In experiments on unstrained Si (open-framework Si24, Cmcm), the band gap is 1.3 eV (quasidirect). We ran AM05 on open-framework Si (Si24) (space group Cmcm, No. 63) (under +1.12% shear between [010] and [100]) and found that its theoretical electronic band gap is 0.39 eV.

In experiments on USn3 (Pm-3m), the volume is 24.38 Å³/atom (diffraction). We ran GGA-PBEsol on AuCu3-type USn$_3$ (remark: not the ground state) and found that its atomic volume is 23.4 Å3/atom.